Calculated properties

Crystal & Space group & Functional & Remark & Computed band gap [eV] & expt. \\
\hline
As2Cl4 & #2 & HSE06 & - & 3.30 & - \\
AsSCl & #14 & HSE06 & - & 2.97 & - \\
La2B4O9 & #2 & r²SCAN & - & 5.29 & - \\
beta-V2O5 & - & HSE06 & - & 2.89 & V2O5 (Pmmn): band gap = 2.23 eV \\
BaVN2 & #64 & HSE06 & - & 1.19 & - \\
Tl2SnF6 & #164 & HSE06 & - & 5.35 & - \\
CsDyO2 & #194 & HSE06 & 4f levels left out & 4.20 & - \\
ordered Mg0.5Cd0.5Te & #115 & HSE06 & - & 2.37 & - \\
S2N2 & #14 & evGW0 & - & 4.70 & - \\
chalcopyrite CuAlS2 & - & HSE06 & - & 3.16 & band gap = 3.5 eV (chalcopyrite, 298 K) \\
Sr3N2 & #206 & GW (G₀W₀@r2SCAN) & - & 1.23 & - \\
charge-disproportionated CaFeO3 & - & HSE06 & - & 0.90 & - \\
ordered Sb2Se1.5S1.5 & #26 & r2SCAN+rVV10 & - & 1.15 & Sb2Se1.5S1.5 (alloy, Pnma): band gap = 1.33 eV (nanostructure, optical absorption) \\
NaRaP3O9·3H2O & #2 & r2SCAN0 & - & 8.28 & - \\
Al8BiAs7 & #216 & HSE06 with spin-orbit coupling & - & 0.95 & - \\
PbI2Cl2 & C2/c & QSGW & - & 3.54 & - \\
Ca5V3O12 & Pnma & HSE06 & - & 0.62 & - \\
NdCu2Al & #62 & r²SCAN & 4f levels left out & 0.00 & - \\
CuInGeSe4 & #82 & r2SCAN+rVV10 & - & 1.04 & CuInGeSe4 (tetragonal): band gap = 1.3 eV \\
TlGaSe2 & #140 & HSE06 & - & 0.93 & TlGaSe2 (C2/c): band gap = 1.93 eV \\
β-SnB4O7 & - & HSE06 & - & 4.80 & - \\
ZrMn6GaSn5 & #187 & r²SCAN & - & 0.00 & - \\
Mg5CdO6 & #12 & r²SCAN & - & 3.66 & - \\
TlYS2 & R-3m & an optimally tuned hybrid with spin-orbit coupling & - & 2.23 & - \\
RaSbO2I & Cmcm & HSE06 & - & 3.42 & - \\
LiInTe2 & #122 & HSE06+D3 & - & 2.47 & band gap = 1.5 eV (tetragonal, direct) \\
Au4In3Sn2Sb & P3m1 & PBEsol & - & 0.00 & - \\
K2ZrGe2O7 & #15 & HSE06 & - & 5.90 & - \\
Ag8Se & #65 & HSE06 & - & 0.00 & - \\
Ca2NI & #194 & HSE06 & - & 3.42 & - \\
ordered GaAl2O5 & #58 & HSE06 & - & 5.66 & - \\
CuGaSnSe4 & #82 & r²SCAN & - & 0.79 & CuGaSnSe4 (tetragonal): band gap = 1.42 eV \\